Simulation summary

FeSi17N24 (Pm) by r²SCAN → net magnetic moment μ 0.00 Bohr magnetons per atom
Al12Si (Im-3), (310)-oriented surface by r²SCAN → Cl adsorption energy (r2SCAN) -1.607 eV
Mg2In2Te5 (C2), (22-3) surface by r²SCAN+rVV10 → E_surf 0.48 J m-2
Cr2Ta2O11 (R-3m) by r²SCAN+rVV10 → net magnetic moment μ 0.00 Bohr magnetons per atom
ZrTa2C2 (Immm) by RPBE → adsorption energy of atomic hydrogen at the GGA-RPBE level -0.79 eV
Y3InO6 (R-3) by HSE06 → volume 14.4 Å^3/atom
KPbVO4 (Pnma), (011)-oriented surface by PBEsol → E_surf 0.33 J m-2
BaCaTi2O6 (Amm2) by r²SCAN+rVV10 → volume 12.1 Å^3/atom
KTaWO6 (R3m) by r²SCAN → net magnetic moment μ 0.00 Bohr magnetons per atom
In4SbTe3 (I4/mmm), (100)-oriented surface by r²SCAN → r²SCAN adsorption energy of OH 0.46 eV
Li2SrGeS4 (I-42m) by HSE06 → computed direct gap Eg^dir 3.24 eV, computed SOC-corrected band gap 3.24 eV, theoretical density 2.99 g/cm³, energy above the lowest-energy combination of other phases -30 meV atom⁻¹ [measured: band gap 3.75 eV (tetragonal), optical gap 3.75 eV (at an unstated temperature, from the absorption edge), density 3.027 g/cm³ (tetragonal, X-ray density)]
CaPtGe (Pnma) by r²SCAN → theoretical density 8.69 g/cm³, energy above the lowest-energy combination of other phases -19 meV atom⁻¹, cohesive energy of the solid 4.86 eV per atom, density of states at the Fermi energy 0.41 per eV per atom